When C3 Ge1 Sn1 Ta3 (Amm2, No. 38) is calculated with SCAN, the near-Fermi-level density of states (DOS, window half-width ≈ 0.2 eV) is 0.365 states/eV per atom.
When C6 In3 Lu1 N12 (R3, No. 146) is calculated with PET-MAD-S 1.6 (machine-learned potential), the average volume per atom is 14 A^3/atom.
We ran HSE on Al4AsSb3 (Pmm2) and found that its average volume per atom is 28 A^3/atom.
When Bi2 O2 Se1 (I4/mmm, No. 139) is calculated with PET-OMAD-S (machine-learned potential), the average volume per atom is 18 A^3/atom. Experimentally, it has a volume of 18.49 Å³/atom (diffraction).
We ran HSE on wurtzite BeO (P6_3mc, No. 186) (shear strain of +3.6% between the [0001] and [1-100] directions) and found that its calculated energy band gap is 9.4 eV. Measurements on unstrained BeO (P63mc) find a band gap of 10.6 eV.
When Al2 P1 Sb1 (R3m, No. 160) is calculated with WC, the calculated energy band gap is 0.4 eV.
When Ti3SnH (Pm-3m) is calculated with optB88-vdW, the average volume per atom is 15 A^3/atom.
We ran vdW-DF2 on Cu1 Ga1 Ni1 Ru1 (F-43m, No. 216) and found that its average volume per atom is 14 A^3/atom.
We ran DFT-LDA on H4 K1 Po4 Rb3 (Imm2, No. 44) and found that its near-Fermi-level density of states (DOS, window half-width ≈ 0.4 eV) is 0.412 states/eV per atom.
When thortveitite-type Co2As2O7 is calculated with HISS, the magnetic moment per atom is 0.5 μ_B/atom.
We ran GGA-PBEsol on Ba1 Bi2 Ca1 Mg4 Sb2 (Cm, No. 8) and found that its polycrystalline longitudinal sound velocity is 3.734 km/s, its polycrystalline transverse sound velocity is 2.185 km/s and its Debye temperature derived from elastic moduli is 230.4 K.
When 2H-WSe2 (P63/mmc) is calculated with GFN1-xTB (tight binding), the average volume per atom is 19 A^3/atom. Measurements on WSe2 (P63/mmc) find a volume of 20.15 Å³/atom (diffraction).